| Formula | Space group | Case | Method | Remark | Result | measured |
|---|---|---|---|---|---|---|
| Ca₃SSe₂ | P-3m1 | - | GGA-PBEsol | - | bulk modulus K 55 GPa | - |
| Y4PdZn2Al | R-3m | - | GGA-PBEsol | without LO-TO splitting | maximum zone-center phonon frequency (no LO-TO splitting) 251 cm-1 | - |
| BeAg₂GeS₄ | I-4 | +3.38% [110]/[001] shear strain | HSE06 | - | calculated minimum direct band gap 2.688 eV | - |
| As4Se3 | R-3m | at 6 GPa | HSE06+D3(BJ) | - | mean atomic volume 19 Å³ per atom | - |
| Be2Hg2Zn3Te7 | R3m | - | r²SCAN | - | calculated minimum direct band gap 0.922 eV | - |
| HgSe | P42/mnm | - | Stillinger-Weber (force field) | - | mean atomic volume 30 Å³ per atom | HgSe (F-43m): volume = 28.15 Å³/atom (diffraction) |
| Ba-Zn-Ga-Sn compound BaZnGaSn₂ | I-4m2 | - | HSE06 | - | calculated bandgap energy 0.0 eV | - |
| Cr3Si | Fm-3m | - | LDA | doubtful | mean atomic volume 11 Å³ per atom | Cr3Si (Pm-3n): volume = 11.81 Å³/atom (diffraction) |
| lutetium telluride (Lu₂Te₃) | P2₁/m | - | vdW-DF2 | - | formation enthalpy -1.3 eV per atom | - |
| GeTaSi₂C₃Sn | Cm | - | GGA-PBEsol | - | formation enthalpy 0.4 eV per atom | - |
| RbGaH4 | F-43m | - | HISS | - | calculated bandgap energy 6.4 eV | - |
| Pb4SnS4Se | R-3m | - | HSE06 | - | calculated bandgap energy 0.6 eV | - |
| Ba4Hf3SnO12 | P4/mmm | - | MACE-MPA-0 (machine-learned potential) | - | formation enthalpy -3.2 eV per atom | - |
| barium aluminum tantalum oxide (Ba₂AlTaO₆) | Fm-3m | - | r²SCAN | - | lattice constant a 7.975 angstrom; calculated density 7.577 g/cm3; average distance from each atom to its closest neighbor 2.147 angstrom; smallest first-neighbour distance of tantalum 2.013 angstrom; longest Ta bond length in the first coordination shell 2.013 angstrom | - |
| NbW2VC4 | Cmm2 | - | GGA-PBEsol | - | intrinsic resistivity at 300 K 34 μΩ·cm | - |
| PtSn2S3Se3 | P3m1 | - | HSE06 | doubtful: it includes the strain energy of another functional's geometry | formation enthalpy -0.4 eV per atom | - |
| Ba2CaSnTe4 | P2/m | on the lattice of Sr2CaSnTe4 | HISS+SOC | - | calculated bandgap energy 1.7 eV | - |
| Pd-Al-In compound Pd₉AlIn₂ | Immm | +2.4% (001) biaxial strain | PET-MAD-S 1.6 (machine-learned potential) | without LO-TO splitting | maximum zone-center phonon frequency (no LO-TO splitting) 228 cm-1 | - |
| Mg2CdZnSe4 | P-4m2 | - | HSE06 | - | calculated minimum direct band gap 2.672 eV | - |
| K₃RbGe₂As₄ | Cm | uniaxial strain ∥ [100]: -1% | HSE06 | - | calculated bandgap energy 1.6 eV | - |
| Ta-Ag-Al compound TaAgAl | Imma | - | GGA-PBEsol | - | DOS within ~0.2 eV of EF 0.499 states/eV per atom | - |
| CoAsO₄ | C2/m | - | HISS | - | calculated minimum direct band gap 5.558 eV | - |
| VWCN | Pmn2₁ | - | GGA-PBEsol | without LO-TO splitting | maximum zone-center phonon frequency (no LO-TO splitting) 791 cm-1 | - |
| CdGa₂GeAs₄ | I-42m | - | TASK | - | effective mass of electrons 0.06 m0 | - |
| Mg2B2C | C2/m | - | MS1 | doubtful | mean atomic volume 13 Å³ per atom | - |
| IrPt2 | C2/m | - | HISS | - | mean atomic volume 15 Å³ per atom | - |
| monoclinic HfMo₂O₈ | C2/c | -1% (001) biaxial strain | HSE06 | - | lattice constant a 11.22 angstrom; b-axis lattice constant 7.934 angstrom; c 7.455 angstrom; calculated density 5.856 g/cm3; average distance from each atom to its closest neighbor 1.814 angstrom; smallest first-neighbour distance of hafnium 2.101 angstrom | HfMo2O8 (C2/c): a = 11.414, b = 7.91, c = 7.439 Å (powder X-ray diffraction, on the paper's own axes) |
| Ta3Nb4 | I4/mmm | -2.4% biaxial strain in the (001) plane | GGA-PBEsol | - | lowest optical-branch frequency at the BZ center (negative for an imaginary mode) 42.80 cm-1 | - |
| aluminum vanadium oxide (AlVO₄) | P2/c | under 3 GPa pressure | r²SCAN | - | lattice constant a 4.327 angstrom; b-axis lattice constant 5.330 angstrom; c 4.677 angstrom; calculated density 4.370 g/cm3; average distance from each atom to its closest neighbor 1.799 angstrom; mean Al-site bond distance (CN = 8) 2.151 angstrom | - |
| Mg-Ag-Zn compound MgAg₂Zn₃ | P6/mmm | - | PET-OMAD-S (machine-learned potential) | without LO-TO splitting | maximum zone-center phonon frequency (no LO-TO splitting) 270 cm-1 | - |
| D019 WCo₃ | P6₃/mmc | -1% (0001) biaxial strain | GGA-PBEsol | - | mean atomic volume 11 Å³ per atom | unstrained WCo3 (P63/mmc): volume = 11.69 Å³/atom (diffraction) |
| copper iron bromide (Cu₂FeBr₄) | I-42m | - | MACE-MPA-0 (machine-learned potential) | - | bulk modulus K 17 GPa | - |